Computed values

[r²SCAN+rVV10] PtSnS₄ (P3̄m1), ε_biax = -1% in the (0001) plane: direction-averaged hole mass m_h (harmonic mean) = 0.972 m0, energy relative to the unstrained structure = 2.580 meV atom⁻¹, avg. in-plane stress (+ = tension) = -1.988 GPa
[r²SCAN+rVV10] TiBr2, sheet, +1.2% uniaxial strain along a shortest lattice vector (remark: doubtful: the gap is so narrow that the bands may be inverted): direction-averaged hole mass m_h (harmonic mean) = 2.161 m0
[r2SCAN meta-GGA] hafnium oxide (Pbcn): ΔE (vs. Pa3̄ phase) = -126.6 meV atom⁻¹
[DFT (PBE)] Mo₅WN₆ (C2/m), shear strain of +1.12% between the [100] and [001] directions: N(E) within ~0.4 eV of E_F = 0.484 states/eV per atom, energy relative to the unstrained structure = 1.044 meV atom⁻¹, τ_shear = 2.968 GPa
[DFT (PBEsol)] rock-salt cesium chloride, -1% strain applied along the [111] axis (remark: without LO-TO splitting): ω_max(Γ) = 99 cm^-1; vs measured: CsCl (Pm-3m): highest zone-centre phonon = 101 cm⁻¹ (film, far-infrared transmission)
[MACE-MPA-0 (machine-learned potential)] Pb₂SrTeO₆ (Fm3̄m): mean atomic volume = 16.0 Å³/atom
[r2SCAN meta-GGA] Pb₂MgTeO₆ (Fm3̄m), +1.5% biaxial (001) strain at constant perpendicular cell length (remark: without LO-TO splitting): ω_max(Γ) = 745 cm^-1; vs measured: unstrained Pb2MgTeO6 (Fm-3m): highest zone-centre phonon = 761 cm⁻¹ (powder, Raman)
[B3LYP] AlIn₂P₃ (P3m1): computed bandgap = 2.45 eV
[DFT (PBEsol)] ordered HgS₀.₄Se₀.₄Te₀.₂ (Imm2): unit-cell parameter a = 4.342 Å, b-axis length = 4.342 Å, c lattice constant = 30.35 Å, mass per unit volume = 7.849 g/cm^3, nearest-neighbor distance averaged over all atoms = 2.629 Å, shortest Hg–neighbor distance in the first coordination shell = 2.570 Å
[PBE+D3(BJ)] HfSn3S5Se3 (Pm): mean atomic volume = 23.6 Å³/atom
[SevenNet-l3i5 (machine-learned potential)] NiPd₂PtSi₄ (Pm): formation enthalpy = -0.55 eV per atom
[PBE+D3] Bi2TeI (R-3m): mean atomic volume = 38.5 Å³/atom
[DFT (PBEsol)] tungsten dioxide, nanosheet: direction-averaged hole mass m_h (harmonic mean) = 0.760 m0, average in-plane Young's modulus Y_2D = 246.6 N/m
[DFT (PBE)] ordered Mo₀.₅W₀.₅O₃ (P4/mmm), ε_biax = +1.5% in the (001) plane: unit-cell parameter a = 5.493 Å, c lattice constant = 3.818 Å, mass per unit volume = 5.417 g/cm^3, nearest-neighbor distance averaged over all atoms = 1.924 Å, shortest O–neighbor distance in the first coordination shell = 1.909 Å, maximum distance from O to its first-shell neighbors = 1.945 Å
[HSE06@PBE] TaSbO₅ (Pm), ε_biax = -3% in the (001) plane: computed min. direct gap = 4.448 eV
[DFT (PBE)] BaB6 (Pm-3m): mass per unit volume = 4.287 g/cm^3, nearest-neighbor distance averaged over all atoms = 1.956 Å, unit-cell parameter a = 4.278 Å, mean distance between the barium site and the 24 closest atoms = 3.150 Å; vs measured: density = 4.32 g/cm³, a = 4.268 Å (cubic hexaboride)
[DFT (PBE)] NbTa₂PO₁₀ (Amm2) (remark: doubtful): direction-averaged hole mass m_h (harmonic mean) = 2.329 m0
[MACE-MPA-0+D3(BJ) (machine-learned potential)] ordered SrHf₀.₅Ti₀.₅O₃ (P4mm), ε_biax = +3% in the (001) plane: energy relative to the unstrained structure = 24.01 meV atom⁻¹, avg. in-plane stress (+ = tension) = 9.322 GPa
[MACE-MPA-0 (machine-learned potential)] Pt₂GeSi₂ (I4/mmm) (remark: doubtful: it relaxed to a cell whose proportions differ from the given one's by over 8%): wavenumber of the lowest-lying optical phonon at the Brillouin zone centre (negative if imaginary) = -41.71 cm^-1
[DFT (PBE)] CoPd (R3̄m) (remark: not the ground state): mean atomic volume = 13.4 Å³/atom
[DFT (PBEsol)] ordered Mg₀.₅Zn₀.₅Se (R3̄m), +2% strain applied along the [0001] axis (remark: without LO-TO splitting): ω_max(Γ) = 267 cm^-1
[LAK] Bi₂GaTl (P4/mmm), at 1.5 GPa: computed bandgap = 0.00 eV
[DFT (PBE)] TiSiC₂ (Cm), ε_biax = +1.2% in the (001) plane: unit-cell parameter a = 37.30 Å, b-axis length = 3.248 Å, c lattice constant = 5.558 Å, mass per unit volume = 3.456 g/cm^3, nearest-neighbor distance averaged over all atoms = 1.941 Å, shortest C–neighbor distance in the first coordination shell = 1.875 Å
[DFT (PBE)] RbSbP₂ (Fd3̄m), constrained to the CsSbP₂ lattice: nearest-neighbor distance averaged over all atoms = 3.059 Å, mean distance between the rubidium site and the 20 closest atoms = 4.852 Å
[r²SCAN+D3(BJ)] Al₂In₂N₃Sb (P3m1), at 1 GPa: N(E) within ~0.2 eV of E_F = 0.124 states/eV per atom
[vdW-DF-cx] Ti3GeO4 (Imm2) (remark: doubtful: it includes the strain energy of another functional's geometry): formation enthalpy = -2.30 eV per atom
[DFT (PBE)] CsCl-type rhodium aluminide: N(E) within ~0.2 eV of E_F = 0.270 states/eV per atom, mean Fermi speed = 5.705 10⁵ m/s
[PBE0@PBE] zinc-blende CdTe (F-43m): computed bandgap = 2.01 eV; vs measured: band gap = 1.44 eV (cubic, direct)
[r2SCAN meta-GGA] MnPBr (Pca2₁), NM calculation (remark: doubtful): N(E) within ~0.4 eV of E_F = 1.208 states/eV per atom
[DFT (PBE)] ordered Ga₀.₈₇₅Al₀.₁₂₅N (Cm), -0.5% strain applied along the [010] axis: mean atomic volume = 11.6 Å³/atom
[PBE+D3(BJ)] zirconium tetrachloride (P2/c), at 3 GPa (remark: doubtful): direction-averaged hole mass m_h (harmonic mean) = 1.308 m0
[rigid-ion Morse (force field)] nickel oxide (Cmcm): mean atomic volume = 9.2 Å³/atom; vs measured: NiO (Fm-3m): volume = 9.08 Å³/atom (diffraction)